Simulation summary

formula & space group & system & method & result & lab value \\
\hline
AlBN$_{2}$ & P3m1, trigonal & +1.2% uniaxial strain along [0001] & GGA-PBEsol & a 2.845 Å; unit-cell edge length c 4.725 Å; ρ 3.299 g cm⁻³; avg. NN distance r$_{NN}$ 1.647 Å; distance from boron to the closest atom in its first coordination shell 1.528 Å; longest B bond length in the first coordination shell 1.528 Å & - \\
Co$_{3}$Pt$_{2}$Ni$_{3}$ & P$\bar{4}$m2, tetragonal & +0.8% biaxial strain in the (001) plane & LDA & a 3.598 Å; unit-cell edge length c 7.058 Å; ρ 13.50 g cm⁻³; avg. NN distance r$_{NN}$ 2.515 Å; distance from cobalt to the closest atom in its first coordination shell 2.511 Å; longest Co bond length in the first coordination shell 2.544 Å & - \\
GeSb$_{2}$Te$_{4}$ & I$\bar{4}$m2, tetragonal & - & GGA-PBEsol & a 6.017 Å; unit-cell edge length c 11.87 Å; ρ 6.385 g cm⁻³; avg. NN distance r$_{NN}$ 2.968 Å & GeSb2Te4 (stable, layered, R-3m): density 6.467 g/cm³ (calculated from lattice parameters) \\
Y$_{3}$Co$_{13}$B$_{2}$ & P6/mmm, hexagonal & - & GGA-PBE & a 4.976 Å; unit-cell edge length c 10.76 Å & a = 5.006, c = 10.853 Å (298 K) \\
ordered Sn$_{1.5}$Ge$_{1.5}$N$_{4}$ & Pm, monoclinic & -1.5% biaxial strain in the (001) plane & GGA-PBEsol & a 8.033 Å; cell parameter along the b axis 3.206 Å; unit-cell edge length c 8.373 Å; ρ 5.901 g cm⁻³; avg. NN distance r$_{NN}$ 1.905 Å; distance from tin to the closest atom in its first coordination shell 1.980 Å & - \\
YInSi$_{2}$O$_{7}$ & C2, monoclinic & - & GGA-PBE & a 6.820 Å; cell parameter along the b axis 8.885 Å; unit-cell edge length c 4.763 Å; ρ 4.373 g cm⁻³; avg. NN distance r$_{NN}$ 1.747 Å; β (conventional cell) 101.8 degrees & - \\
In4PAsSb2 & R3m & +2% biaxial strain in the (0001) plane & GGA-PBEsol & a 4.508 Å; unit-cell edge length c 42.94 Å; ρ 5.331 g cm⁻³; avg. NN distance r$_{NN}$ 2.671 Å; distance from indium to the closest atom in its first coordination shell 2.552 Å; longest In bond length in the first coordination shell 2.827 Å & - \\
α-WSi$_{2}$ & - & -2% uniaxial strain along [001] & GGA-PBEsol & a 3.216 Å; unit-cell edge length c 7.664 Å; ρ 10.06 g cm⁻³; avg. NN distance r$_{NN}$ 2.548 Å; distance from silicon to the closest atom in its first coordination shell 2.541 Å; longest Si bond length in the first coordination shell 2.615 Å & unstrained WSi2 (C11, tetragonal, I4/mmm): a = 3.211, c = 7.829 Å; unstrained WSi2 (C11b, I4/mmm): density 9870 kg/m³ \\
3C-Ag & - & at 6 GPa & GGA-PBEsol & a 3.993 Å; ρ 11.26 g cm⁻³; avg. NN distance r$_{NN}$ 2.823 Å; distance from silver to the closest atom in its first coordination shell 2.823 Å; longest Ag bond length in the first coordination shell 2.823 Å; relative change in volume ΔV/V$_{0}$ -4.355 % & Ag (Fm-3m) at ambient pressure: density 10.5 g/cm³ (bulk); Ag (cubic, Fm-3m) at ambient pressure: a = 4.08 Å (300 K) \\
Sr2Mn2GeO7 & P-421m & - & PBE+U & a 8.278 Å; unit-cell edge length c 5.431 Å & - \\
TiAgAl$_{2}$ & P4/mmm, tetragonal & at 1.5 GPa & GGA-PBE & a 4.101 Å; unit-cell edge length c 3.815 Å; ρ 5.426 g cm⁻³; avg. NN distance r$_{NN}$ 2.801 Å; distance from titanium to the closest atom in its first coordination shell 2.801 Å; longest Ti bond length in the first coordination shell 2.900 Å & - \\
fcc Ti & - & - & GGA-PBE & a 4.105 Å; ρ 4.595 g cm⁻³; avg. NN distance r$_{NN}$ 2.903 Å & Ti (P63/mmc): density 4.5 g/cm³ (298 K); Ti (fcc, Fm-3m): a = 4.116 Å (film, nanostructure, nanocrystalline, ECR plasma sputtered on NaCl, X-ray and electron diffraction) \\
BeHfSi & P63/mmc & - & GGA-PBEsol & a 3.686 Å; unit-cell edge length c 7.042 Å; ρ 8.642 g cm⁻³; avg. NN distance r$_{NN}$ 2.339 Å & - \\
ordered InTe$_{0.5}$S$_{0.5}$ & Ima2, orthorhombic & at 2 GPa & r²SCAN & a 6.763 Å; cell parameter along the b axis 8.110 Å; unit-cell edge length c 8.114 Å; ρ 5.810 g cm⁻³; avg. NN distance r$_{NN}$ 2.792 Å; distance from tellurium to the closest atom in its first coordination shell 2.808 Å & - \\
K$_{2}$NaGaAs$_{2}$ & Ibam, orthorhombic & -1% biaxial strain in the (001) plane & GGA-PBEsol & a 6.634 Å; cell parameter along the b axis 14.63 Å; unit-cell edge length c 6.575 Å; ρ 3.338 g cm⁻³; avg. NN distance r$_{NN}$ 2.849 Å; distance from sodium to the closest atom in its first coordination shell 2.928 Å & K2NaGaAs2 (Ibam): a = 6.733, b = 14.809, c = 6.574 Å (diffraction, on the paper's own axes); unstrained K2NaGaAs2 (Ibam): density 3.25 g/cm³ (X-ray density) \\
Sb$_{2}$Te$_{3}$ & Immm, orthorhombic & - & GGA-PBEsol & a 4.304 Å; cell parameter along the b axis 6.238 Å; unit-cell edge length c 22.79 Å; ρ 6.799 g cm⁻³; avg. NN distance r$_{NN}$ 3.068 Å & Sb2Te3 (R-3m): density 6.5 g/cm³ (300 K) \\
CaGaN & P4/nmm, tetragonal & +0.8% biaxial strain in the (001) plane & GGA-PBEsol & a 3.567 Å; unit-cell edge length c 7.444 Å; ρ 4.341 g cm⁻³; avg. NN distance r$_{NN}$ 2.023 Å; distance from nitrogen to the closest atom in its first coordination shell 1.843 Å; longest N bond length in the first coordination shell 1.843 Å & unstrained CaGaN (Z phase, filled θ-CuTi type, P4/nmm): a = 3.57, c = 7.558 Å; unstrained CaGaN (phase not stated): density 4.268 g/cm³ (tetragonal, X-ray density) \\
Pt$_{3}$PdSi$_{4}$ & Pm, monoclinic & - & GGA-PBE & a 5.647 Å; cell parameter along the b axis 3.593 Å; unit-cell edge length c 6.031 Å; ρ 10.91 g cm⁻³; avg. NN distance r$_{NN}$ 2.442 Å; β (conventional cell) 90.10 degrees & - \\
Ag$_{3}$As & P6$_{3}$cm, hexagonal & +3% biaxial strain in the (0001) plane & GGA-PBEsol & a 7.990 Å; unit-cell edge length c 7.929 Å; ρ 9.058 g cm⁻³; avg. NN distance r$_{NN}$ 2.665 Å; distance from arsenic to the closest atom in its first coordination shell 2.626 Å; longest As bond length in the first coordination shell 3.391 Å & - \\
AlCNi$_{3}$ & Pm$\bar{3}$m, cubic & - & GGA-PBE & a 3.773 Å; ρ 6.647 g cm⁻³; avg. NN distance r$_{NN}$ 2.043 Å; distance from nickel to the closest atom in its first coordination shell 1.887 Å; longest Ni bond length in the first coordination shell 1.887 Å & - \\
TaVS$_{5}$ & Pm, monoclinic & - & GGA-PBEsol & a 4.594 Å; cell parameter along the b axis 4.149 Å; unit-cell edge length c 7.345 Å; ρ 4.654 g cm⁻³; avg. NN distance r$_{NN}$ 2.282 Å; β (conventional cell) 91.47 degrees & - \\
Mn$_{2}$ZnAl & P4/mmm, tetragonal & -1.6% uniaxial strain along [001] & GGA-PBEsol & a 2.722 Å; unit-cell edge length c 6.862 Å; ρ 6.606 g cm⁻³; avg. NN distance r$_{NN}$ 2.578 Å; distance from manganese to the closest atom in its first coordination shell 2.578 Å; longest Mn bond length in the first coordination shell 2.722 Å & - \\
Ga2NAs & P3m1 & - & GGA-PBEsol & a 3.580 Å; unit-cell edge length c 17.96 Å; ρ 5.706 g cm⁻³; avg. NN distance r$_{NN}$ 2.106 Å & - \\
Au2AgSn & P-6m2 & +1.6% biaxial strain in the (0001) plane & r²SCAN & a 4.327 Å; unit-cell edge length c 5.437 Å; ρ 11.69 g cm⁻³; avg. NN distance r$_{NN}$ 2.766 Å; distance from tin to the closest atom in its first coordination shell 2.852 Å; longest Sn bond length in the first coordination shell 2.852 Å & - \\